At the r²SCAN level, AlRuIrTa (space group R3m) shows an average volume per atom of 14.8 Å^3/atom.
According to PBEsol, Pd₃NiO₄ (space group Fmmm) has an average volume per atom of 11.6 Å^3/atom.
At the optB88-vdW level, NiCoS2 (space group P-4m2) (+1.5% uniaxial strain along [100]) shows a density of states within about 0.4 eV of the Fermi energy of 1.039 states/eV per atom and a largest atomic spin magnetic moment of 1.240 μB.
At the PBEsol level, Zr₃ZnN₄ (space group I4/mmm) (on the lattice of MgZr3N4) shows an intrinsic resistivity at 300 K of 26.0 μΩ·cm.
According to PET-OMat-S (machine-learned potential), Ga₂Cu₂La (space group I4/mmm) (remark: without LO-TO splitting) has a highest phonon wavenumber at q = 0 (without LO–TO splitting) of 198 cm-1.
At the PBEsol level, hexagonal Ga2S3 (space group P61) (+1% biaxial strain in the (0001) plane) shows an εs of 10.3. Experiment gives unstrained Ga2S3 (γ, F-43m) a static permittivity of 7.5 (298 K, infrared reflectivity).
According to PBEsol, Hf4InGaN2 (space group P-6m2) has a density of states within about 0.2 eV of the Fermi energy of 0.304 states/eV per atom, a GH of 102.6 GPa, a VRH Young's modulus of 254.8 GPa, a second-order elastic constant C11 of 299.6 GPa, a second-order elastic constant C12 of 87.16 GPa and a second-order elastic constant C13 of 110.5 GPa.
According to LDA, SnHfSi2O8 (space group P2/m) (remark: doubtful: it includes the strain energy of another functional's geometry) has an E_f of -2.89 eV/atom.
At the PBEsol level, Sc4NO3 (space group Pm-3m) shows a Poisson's ratio (Voigt–Reuss–Hill average) of 0.218, a polycrystalline longitudinal elastic wave velocity vl of 9.142 km s⁻¹, a transverse sound velocity vt of the polycrystalline aggregate of 5.488 km s⁻¹ and a Debye characteristic temperature from elastic data of 817.4 K.
According to HSE03, L12 Al₃Ti (+0.5% biaxial strain in the (001) plane) has a computed bandgap of 0.00 eV. In the lab, unstrained Al3Ti (phase not stated) shows a band gap of 0 eV (metallic, no gap).
According to HSE06, TaRb₂F₄ (space group Fmmm) has a density of states within about 0.4 eV of the Fermi energy of 0.335 states/eV per atom.
According to PBEsol, NaMg2InSeS3 (space group Cm) has an ε∞ (isotropic average) of 4.580 and a n∞ (orientational average) of 2.140.
According to r²SCAN, Sn3Si7 (space group I-4m2) (at 0.5 GPa) has a lattice parameter along the a axis of 4.051 Å, a c of 29.09 Å, a mass density of 3.846 g/cm^3, a mean nearest-neighbour (NN) spacing of 2.465 Å, a shortest Sn–neighbor distance in the first coordination shell of 2.556 Å and a maximum first-shell bond length around tin of 2.734 Å.
According to r²SCAN, SnHgS (space group Pmn2₁) has a Debye characteristic temperature from elastic data of 97.99 K.
At the r²SCAN+rVV10 level, Ni₄PtPdFe₂B₄ (space group Amm2) (remark: doubtful: it includes the strain energy of another functional's geometry) shows an energy relative to the composition-weighted average of FePdNi₂B₂ and FePtNi₂B₂ in their Fmm2 forms of -0.477 meV atom⁻¹.
At the BEEF-vdW level, low cristobalite (SiO₂) (+1% biaxial strain in the (110) plane) shows an average volume per atom of 14.8 Å^3/atom. Experimentally, unstrained SiO2 (P41212) has a volume of 14.11 Å³/atom (10 K, diffraction).